Computed values

Formula, Space group, Case, Theory, Remark, Result, experimental value
corundum-type diindium trioxide, -, -, r²SCAN+rVV10, -, magnetic moment 0.00 μB per atom, -
Co2Pt8Be7Ga3, No. 47, treated as non-magnetic, r2SCAN meta-GGA, -, formation energy -0.63 eV per atom, -
NiBeSi, No. 189, -, r2SCAN meta-GGA, -, density 5.16 g/cm³; cohesive energy 4.53 eV/atom; states at Fermi level 0.163 per eV per atom, -
LiNiO2 (lithium nickel dioxide), No. 88, -, r²SCAN+U, -, shear modulus 86 GPa; Young's modulus 213 GPa, -
Ga2HfO3, No. 12, -, r2SCAN meta-GGA, -, magnetic moment 0.00 μB per atom, -
In2SiSe5, P-1, -, r²SCAN+rVV10, -, calculated least direct gap 1.59 eV, -
NiTi2NbN5, No. 12, -, r2SCAN meta-GGA, -, formation energy -1.12 eV per atom, -
V4SiCO8, No. 2, -, r²SCAN+U, -, formation energy -2.10 eV per atom, -
cubic nickel diphosphide, No. 205, -, r2SCAN meta-GGA, -, density 4.98 g/cm³; energy above competing phases 10 meV/atom; cohesive energy 4.23 eV/atom; states at Fermi level 0.06 per eV per atom, density = 4.7 g/cm³ (pyrite)
LiIn2RuO6, R3, -, r2SCAN meta-GGA, -, calculated band gap 1.27 eV, -
La4H7, No. 215, -, r2SCAN meta-GGA, -, mass that the first step gives off as H2 1.25 %, -
V3O5, P21/c, -, r²SCAN+U, -, largest atomic moment 1.46 μB; magnetisation 0.65 T; lead of parallel spins over the best other order 7.3 meV per magnetic atom, "V3O5 (P2/c): ordered moment = 1.05 μB (for V, 1.5 K, neutron powder diffraction)"
La2ZrO5, No. 15, -, r2SCAN meta-GGA, -, volume 15.3 Å³ per atom, -
Li2Fe2Ru2O9, No. 165, transition: Néel, "r²SCAN linear response, Monte Carlo", -, Néel temperature by linear response 846 K, -
Lu2NiMnO6, No. 14, -, r²SCAN+U, -, formation energy -2.84 eV per atom, -
strontianite (strontium carbonate), No. 62, -, "r²SCAN, Reuss's bound at 300 K", -, Reuss bulk modulus at 300 K by r2SCAN 57.3 GPa, "bulk modulus = 59 GPa (strontianite (aragonite type), single crystal, 298 K, adiabatic, aggregate from single-crystal stiffnesses, Brillouin spectroscopy)"
Sr2In3N2, No. 63, -, r2SCAN meta-GGA, -, formation energy -0.53 eV per atom, -
SrMnN2, No. 122, -, r2SCAN meta-GGA, -, density 5.01 g/cm³; energy above competing phases 134 meV/atom; cohesive energy 4.36 eV/atom; states at Fermi level 0.16 per eV per atom, -
BaMnIrO6, No. 163, -, r2SCAN meta-GGA, -, largest atomic moment 2.41 μB; magnetisation 0.00 T; lead of parallel spins over the best other order -169.6 meV per magnetic atom, -
YHfSnN3, Pnma, -, r²SCAN+rVV10, -, density 7.43 g/cm³; energy above competing phases 77 meV/atom; cohesive energy 6.19 eV/atom, -
Ti2VZn, No. 131, -, r2SCAN meta-GGA, -, volume 15.4 Å³ per atom, -
Hf3WN6, No. 24, -, r2SCAN meta-GGA, -, density 10.82 g/cm³; energy above competing phases 9 meV/atom; cohesive energy 7.05 eV/atom, -
FePd2Au, No. 139, (111)-oriented surface, r2SCAN meta-GGA, -, work function 4.59 eV, -
CrVF8, No. 14, -, r²SCAN+U+rVV10, -, largest atomic moment 2.36 μB; magnetisation 0.00 T; lead of parallel spins over the best other order -5 meV per magnetic atom, -
Ni3BiN, Cmcm, -, r²SCAN+rVV10, the magnetic order is undecided, magnetic moment 0.04 μB per atom, -
Ni2ZrO5, No. 2, -, r²SCAN+U, -, magnetic moment 0.00 μB per atom, -
Ag2SnTe3, No. 12, -, r²SCAN+rVV10, -, volume 26.2 Å³ per atom, -
RuWO4, No. 113, -, r²SCAN+U, -, magnetic moment 0.00 μB per atom, -
ZnZrN, I4/mmm, -, r2SCAN meta-GGA, -, volume 14.4 Å³ per atom, -
Pd5C3Bi, No. 149, -, r2SCAN meta-GGA, -, magnetic moment 0.00 μB per atom, -
SiP2N4S, No. 147, -, r²SCAN+rVV10, -, formation energy -0.60 eV per atom, -
β-tellurium(VI) oxide, -, -, r²SCAN+rVV10, -, density 6.42 g/cm³; energy above competing phases -74 meV/atom; cohesive energy 3.78 eV/atom, density = 5.1 g/cm³